Crystal & Symmetry & Theory & Formation energy from the elements [eV per atom] & observed \\
\hline
orthorhombic Fe₂SmB₆ & Immm & r2SCAN meta-GGA & -0.44 & - \\
Ge$_4$SiSe$_6$ & Cc & r²SCAN+rVV10 & -0.18 & - \\
PrPdCd & P-62m & r2SCAN meta-GGA & -0.70 & - \\
Y$_{24}$Cu$_7$FeO$_{48}$ & P-1 & r²SCAN+U & -3.15 & - \\
Rh$_3$ZnAl$_2$ & P-3m1 & r2SCAN meta-GGA & -0.98 & - \\
KHo$_2$CuSe$_4$ & Cmcm & r2SCAN meta-GGA & -1.76 & - \\
Y$_2$AlVO$_6$ & P2$_1$/c & r2SCAN meta-GGA & -3.47 & - \\
Pd$_2$Cu & Immm & r2SCAN meta-GGA & -0.06 & - \\
Bi$_2$O$_2$(TeO$_3$) & Aem2 & HSE06+D3 & -1.17 & - \\
Ce2NiGa12 & P4/nbm & r2SCAN meta-GGA & -0.45 & - \\
Na2AgAlP2 & Cmce & r²SCAN+rVV10 & -0.52 & - \\
Ca$_2$CdN$_2$ & I4/mmm & r²SCANh & -0.65 & - \\
YGa$_8$V$_7$O$_{24}$ & P-3m1 & r²SCAN+U & -2.40 & - \\
kesterite Cu2ZnSnSe4 & I-4 & HSE06 hybrid DFT & -0.53 & formation enthalpy = -392 kJ/mol (calorimetry of direct synthesis from the elements) \\
NaBS$_2$ (sodium metathioborate) & R-3c & r2SCAN meta-GGA & -0.92 & - \\
Sc$_2$Rh$_3$Ga & R-3m & r2SCAN meta-GGA & -0.89 & - \\